DFT results

compound  space group  system  theory  result  lab value
AlBNAs  R3m  -3% strain applied along the [0001] axis  DFT (PBEsol)  Hill shear modulus 104.6 GPa; Hill-averaged Young's modulus 259.4 GPa; elastic modulus C11 344.0 GPa; elastic modulus C12 76.72 GPa; elastic modulus C13 68.79 GPa  -
lonsdaleite (C)  P6_3/mmc  -  DFT (PBEsol)  Hill shear modulus 532.8 GPa; Hill-averaged Young's modulus 1147 GPa; elastic modulus C11 1217 GPa; elastic modulus C12 108.0 GPa; elastic modulus C13 19.04 GPa  C (diamond, Fd-3m): shear modulus 532.6 GPa (single crystal, GHz-ultrasonic interferometry), Young's modulus 1141 GPa (indenter tip)
barium hafnium oxide Ba2HfO4  I4/mmm  -  PET-OMAD-S (machine-learned potential)  Hill shear modulus 59.83 GPa; Hill-averaged Young's modulus 152.7 GPa; elastic modulus C11 232.5 GPa; elastic modulus C12 55.92 GPa; elastic modulus C13 65.49 GPa; elastic modulus C33 187.9 GPa  -
HT-LiCoO2  -  under 10 GPa  DFT (PBEsol)  Hill shear modulus 111.0 GPa; Hill-averaged Young's modulus 281.9 GPa; elastic modulus C11 427.6 GPa; elastic modulus C12 147.1 GPa; elastic modulus C13 116.3 GPa; elastic modulus C33 274.6 GPa  LiCoO2 (R-3m) at ambient pressure: shear modulus 80 GPa (pulse-echo ultrasound), Young's modulus 198 GPa (pulse-echo ultrasound)
YLu2B6  R-3m  -  PET-OMAD-S (machine-learned potential)  Hill shear modulus 151.4 GPa; Hill-averaged Young's modulus 364.7 GPa; maximum zone-centre phonon frequency ω_max of the modelled cell 717.7 cm-1; mixing energy relative to YB2 and LuB2 in the P6/mmm structure 8.620 meV atom⁻¹; Poisson's ratio (Voigt–Reuss–Hill average) 0.204; aggregate compressional wave velocity V_P 6.993 km s⁻¹  -
TaRhCoAl intermetallic  P4mm  -  MACE-MPA-0 (machine-learned potential)  Hill shear modulus 84.99 GPa; Hill-averaged Young's modulus 225.7 GPa; elastic modulus C11 331.2 GPa; elastic modulus C12 140.0 GPa; elastic modulus C13 177.7 GPa; elastic modulus C33 318.1 GPa  -
gallium nitride GaN  -  -  DFT (PBEsol)  Hill shear modulus 106.9 GPa; Hill-averaged Young's modulus 270.0 GPa; elastic modulus C11 345.0 GPa; elastic modulus C12 129.6 GPa; elastic modulus C13 93.98 GPa  shear modulus 118 GPa, Young's modulus 290 GPa, C11 390 GPa (single crystal, 300 K), C12 145 GPa (wurtzite), C13 106 GPa (wurtzite)
InAg2Sb  P-6m2  -  PET-MAD-S 1.6 (machine-learned potential)  Hill shear modulus 8.71 GPa; Hill-averaged Young's modulus 24.97 GPa; elastic modulus C11 71.42 GPa; elastic modulus C12 70.55 GPa; elastic modulus C13 40.75 GPa; elastic modulus C33 120.4 GPa  -
cesium rubidium palladium carbide CsRbPdC2  P3m1  -  PET-OMAD-S (machine-learned potential)  Hill shear modulus 14.04 GPa; Hill-averaged Young's modulus 36.84 GPa; maximum zone-centre phonon frequency ω_max of the modelled cell 1817 cm-1; mixing energy relative to Rb2PdC2 and Cs2PdC2 in the P-3m1 structure 4.980 meV atom⁻¹; Poisson's ratio (Voigt–Reuss–Hill average) 0.312  -
ordered K1.25Na0.75S  P-43m  -  PET-OMAD-S (machine-learned potential)  Hill shear modulus 8.67 GPa; Hill-averaged Young's modulus 23.06 GPa; maximum zone-centre phonon frequency ω_max of the modelled cell 211.2 cm-1; mixing energy relative to Na2S and K2S in the Fm-3m structure 43.07 meV atom⁻¹; Poisson's ratio (Voigt–Reuss–Hill average) 0.331; aggregate compressional wave velocity V_P 4.304 km s⁻¹  -
wurtzite GaP  P6_3mc  -  PET-OMAD-S (machine-learned potential)  Hill shear modulus 44.38 GPa; Hill-averaged Young's modulus 111.7 GPa; elastic modulus C11 141.3 GPa; elastic modulus C12 53.39 GPa; elastic modulus C13 34.93 GPa; elastic modulus C33 165.2 GPa  GaP (F-43m): shear modulus 56.5 GPa; GaP (zincblende, F-43m): Young's modulus 142.9 GPa (isotropic polycrystal average)
L12 TaRh3  Pm-3m  -  PET-OMAD-S (machine-learned potential)  Hill shear modulus 151.4 GPa; Hill-averaged Young's modulus 382.2 GPa; elastic modulus C11 416.7 GPa; elastic modulus C12 193.8 GPa; elastic modulus C44 185.8 GPa; maximum zone-centre phonon frequency ω_max of the modelled cell 246.5 cm-1  -
L12 Ag3In  -  under 2.5 GPa  PET-OMAD-S (machine-learned potential)  Hill shear modulus 23.61 GPa; Hill-averaged Young's modulus 65.79 GPa; elastic modulus C11 118.3 GPa; elastic modulus C12 94.60 GPa; elastic modulus C44 37.31 GPa; Poisson's ratio (Voigt–Reuss–Hill average) 0.393  Ag3In (alloy, P63/mmc) at ambient pressure: Young's modulus 82.3 GPa (303 K, nanoindentation)
Ge3C  P-4m2  -  PET-OMAD-S (machine-learned potential)  Hill shear modulus 57.45 GPa; Hill-averaged Young's modulus 145.4 GPa; elastic modulus C11 168.7 GPa; elastic modulus C12 61.88 GPa; elastic modulus C13 74.49 GPa; elastic modulus C33 170.9 GPa  -
NbMo2 intermetallic  P-3m1  -  PET-MAD-S 1.6 (machine-learned potential)  Hill shear modulus 75.57 GPa; Hill-averaged Young's modulus 196.5 GPa; elastic modulus C11 260.0 GPa; elastic modulus C12 108.8 GPa; elastic modulus C13 122.8 GPa; elastic modulus C33 246.5 GPa  -
GaBAs2  P-4m2  -  DFT (PBEsol)  Hill shear modulus 67.06 GPa; Hill-averaged Young's modulus 163.6 GPa; elastic modulus C11 194.0 GPa; elastic modulus C12 29.42 GPa; elastic modulus C13 61.91 GPa  -
antiperovskite Ti3InC  -  -  PET-OMAD-S (machine-learned potential)  Hill shear modulus 79.05 GPa; Hill-averaged Young's modulus 201.1 GPa; elastic modulus C11 283.4 GPa; elastic modulus C12 78.39 GPa; elastic modulus C44 66.37 GPa; Poisson's ratio (Voigt–Reuss–Hill average) 0.272  -
AlBN2  R3m  -3% biaxial strain in the (11-20) plane  DFT (PBEsol)  Hill shear modulus 136.7 GPa; Hill-averaged Young's modulus 354.4 GPa; energy relative to the unstrained structure 28.04 meV atom⁻¹; average in-plane stress (tensile positive) -18.76 GPa; Poisson's ratio (Voigt–Reuss–Hill average) 0.296  -
AuPd2InSn2 intermetallic  P-3m1  -  PET-MAD-S 1.6 (machine-learned potential)  Hill shear modulus 9.24 GPa; Hill-averaged Young's modulus 26.71 GPa; elastic modulus C11 120.3 GPa; elastic modulus C12 78.34 GPa; elastic modulus C13 62.60 GPa; elastic modulus C33 90.99 GPa  -
copper arsenide Cu2As  P4/nmm  -  PET-OMAD-S (machine-learned potential)  Hill shear modulus 28.29 GPa; Hill-averaged Young's modulus 78.48 GPa; elastic modulus C11 154.2 GPa; elastic modulus C12 82.79 GPa; elastic modulus C13 94.83 GPa; elastic modulus C33 204.3 GPa  -
ordered Sc0.25Ga0.25Al0.5N  R3m  -  PET-OMat-S (machine-learned potential)  Hill shear modulus 138.0 GPa; Hill-averaged Young's modulus 343.0 GPa; elastic modulus C11 457.9 GPa; elastic modulus C12 130.9 GPa; elastic modulus C13 79.11 GPa; elastic modulus C33 505.5 GPa  -
wurtzite AlN  P63mc  -  DFT (PBEsol)  Hill shear modulus 120.2 GPa; Hill-averaged Young's modulus 300.8 GPa; elastic modulus C11 380.9 GPa; elastic modulus C12 136.3 GPa; elastic modulus C13 106.1 GPa  shear modulus 126 GPa (ceramic, hot-pressed), Young's modulus 310 GPa (ceramic, 99.8% purity), C11 410 GPa (wurtzite, 300 K), C12 148.5 GPa (single crystal, 300 K), C13 98.9 GPa (single crystal, 300 K)
rocksalt PbTe  -  -  DFT (PBE)  Hill shear modulus 24.29 GPa; Hill-averaged Young's modulus 60.28 GPa; elastic modulus C11 105.2 GPa; elastic modulus C12 5.58 GPa; elastic modulus C44 14.34 GPa  shear modulus 21.1 GPa (300 K, from measured sound speeds, ultrasonic pulse-echo), Young's modulus 54.1 GPa (300 K, from measured sound speeds, ultrasonic pulse-echo), C11 105.3 GPa (altaite, 298 K), C12 7.7 GPa (300 K), C44 13 GPa (rock salt, 300 K)
LaSnPb2 intermetallic  P4/mmm  -  DFT (PBEsol)  Hill shear modulus 26.78 GPa; Hill-averaged Young's modulus 69.54 GPa; maximum zone-centre phonon frequency ω_max of the modelled cell 128.8 cm-1; mixing energy relative to LaPb3 and LaSn3 in the Pm-3m structure 6.397 meV atom⁻¹; Poisson's ratio (Voigt–Reuss–Hill average) 0.298; aggregate compressional wave velocity V_P 3.072 km s⁻¹  -